HSE06+D3 run on SiSe2 (space group P-3m1) finished: energy of formation = -0.4 eV/atom; vs experimental value: SiSe2 (phase not stated): formation enthalpy -177.6 kJ/mol (single crystal, 298.15 K, fluorine combustion calorimetry)
DFT (r2SCAN) run on Au2In3Sn (space group P-4m2) finished: density = 9.83 g/cm³, energy above competing phases = 2 meV/atom, cohesive energy = 3.12 eV/atom, states at Fermi level = 0.34 per eV per atom
r²SCAN+D4 run on pilsenite (Bi4Te3) finished: volume = 36 Å³/atom; vs experimental value: volume 34.22 Å³/atom (diffraction)
optB86b-vdW run on Pb5As4 (space group P-3m1) finished: net moment = 0.0 μB/atom
r²SCAN, with independent particles run on KBaPb2Hf2TiTaS12 (space group Pm), gap: own, wavelength: 248, period: 100, width: 30, height: 150 finished: film's refractive index n at 248 nm = 2.52, film's extinction coefficient k at 248 nm = 1.74
Boltzmann transport at a constant relaxation time (r²SCAN's bands fitted to HSE06's, with spin-orbit coupling) run on Hf4Te3Se3S2 (space group P3m1), temperature: 300, bands: hse06, doping: 20 finished: Seebeck coefficient with 10²⁰ holes per cm³ at 300 K from the bands alone = 60 μV/K, conductivity mass with 10²⁰ holes per cm³ at 300 K = 0.26 mₑ, complexity factor with 10²⁰ holes per cm³ at 300 K = 2.1, peak power factor with holes at 300 K for 10 fs = 7.0 μW/(cm K²), peak power factor with holes at 300 K for 10 fs along the best axis = 10.6 μW/(cm K²), ratio of the best axis's peak power factor with holes at 300 K to the worst axis's at that doping = 433.5
r²SCAN+rVV10 run on LiAlF4 (space group P2_1/c) finished: density = 3.20 g/cm³, energy above competing phases = 6 meV/atom, cohesive energy = 5.15 eV/atom
DFT (r2SCAN) run on Zn2HfTiN4 (space group Pc) finished: energy of formation = -1.1 eV/atom
r²SCAN+U run on CrVO4 (space group Imma) finished: net moment = 0.0 μB/atom
hybrid DFT (HSE06) run on Ca2PtH2 (space group I4/mmm) finished: density = 5.66 g/cm³, energy above competing phases = 89 meV/atom
Boltzmann equation in r²SCAN+rVV10 run on WMoTe4 (space group P-6m2), temperature: 300 finished: mean lattice thermal conductivity in r2SCAN with dispersion forces at 300 K = 17.6 W/(m K), lattice thermal conductivity in its worst direction at 300 K by the Boltzmann equation in r2SCAN = 1.72 W/(m K), ratio of the best direction's lattice thermal conductivity to the worst's at 300 K by the Boltzmann equation in r2SCAN = 14.89, mean width of the phonons, as a share of their frequency, at 300 K by the Boltzmann equation in r2SCAN = 0.36 %, share of the lattice thermal conductivity that is tunnelling between modes at 300 K by the Boltzmann equation in r2SCAN = 0.18 %
r²SCAN+rVV10 run on Zn2AuInSn2Te8 (space group C2/m) finished: bulk modulus = 47 GPa
rev-vdW-DF2 run on BeB2CN4 (space group P1) finished: density = 2.29 g/cm³, energy above competing phases = 59 meV/atom
DFT (r2SCAN) run on SnAs3 (space group Pnnm) finished: energy of formation = 0.0 eV/atom
DFT (r2SCAN) run on ZnSc8Hf3Zr4N16 (space group R-3m) finished: net moment = 0.0 μB/atom
DFT (r2SCAN) run on TiTaRe2 (space group P4/mmm), (100) surface finished: surface energy = 3.3 J/m2